Calculated properties

At the evGW0@r2SCAN level, ordered MgS0.5Se0.5 (#166) (under biaxial strain of +0.5% in the (0001) plane) shows a calculated minimum direct band gap of 4.456 eV.

At the HISS+SOC level, NaLi2BiBr6 (#148) (under biaxial strain of +0.75% in the (0001) plane) shows a calculated minimum direct band gap of 3.603 eV.

According to sX-LDA, ordered Sc0.5In0.5N (#115) (uniaxial ε_[001] = +1.5%, ε_⊥ = 0) has a calculated minimum direct band gap of 2.365 eV.

Measurements on Cu2MgSnS4 (I-4) find a band gap of 1.55 eV (film, optical absorption). According to HSE06, Cu2MgSnS4 (I-4) has a calculated minimum direct band gap of 1.435 eV.

According to r2SCAN+D3(BJ), HgB2C8N8 (P-3m1) (+1.5% biaxial strain in the (0001) plane) has a calculated minimum direct band gap of 5.178 eV.

In the lab, Al0.5In0.5N (alloy, wurtzite, P63mc) shows an optical gap of 2.56 eV (film, sputtered on sapphire, degenerate n-type 10^20-10^21 cm-3, Burstein-Moss shifted). At the vdW-DF-C09 level, InAlN2 (R3m) shows a calculated minimum direct band gap of 0.979 eV.

According to PBE0, InAl5N4As2 (R3) (+1.6% biaxial strain in the (0001) plane) has a calculated minimum direct band gap of 3.049 eV.

Experiment gives MgZn2O3 (alloy, P63mc) a band gap of 3.99 eV (film, optical transmission). At the LDA level, MgZn2O3 (#156) (under biaxial strain of +2% in the (0001) plane) shows a calculated minimum direct band gap of 1.278 eV.

At the LDA level, InAl2P2Sb (Imm2) (on the lattice of InAl2P2As) (remark: doubtful: the gap is so narrow that the bands may be crossed or inverted) shows a calculated minimum direct band gap of 0.075 eV.

At the r2SCAN level, ordered Mg0.6Zn0.4O (#12) shows a calculated minimum direct band gap of 3.659 eV.

At the HSE06 level, Sn3NO4F3 (#146) (at 10 GPa) (remark: doubtful: two programs disagree under PBEsol) shows a calculated minimum direct band gap of 2.130 eV.

At the evGW@r2SCAN level, ordered Cd0.5Zn0.5S (#186) shows a calculated minimum direct band gap of 2.914 eV.